| Crystal | Space group | Functional | Remark | Top optical phonon [cm-1] | measured |
|---|---|---|---|---|---|
| kyawthuite (BiSbO4) | - | PBE+D3 | without LO-TO splitting | 724 | highest zone-centre phonon 783 cm⁻¹ (powder, Raman) |
| rutile MnF2 | - | revTPSS | without LO-TO splitting | 451 | highest zone-centre phonon 476 cm⁻¹ (rutile, single crystal, 298 K, B2g, highest Raman-active mode; infrared modes not listed, Raman scattering) |
| 1T-TiSe2 | - | PBE+D3 | without LO-TO splitting | 311 | - |
| zinc-blende AlP | F-43m | MS2 | without LO-TO splitting | 452 | zone-centre TO phonon 54.6 meV (300 K) |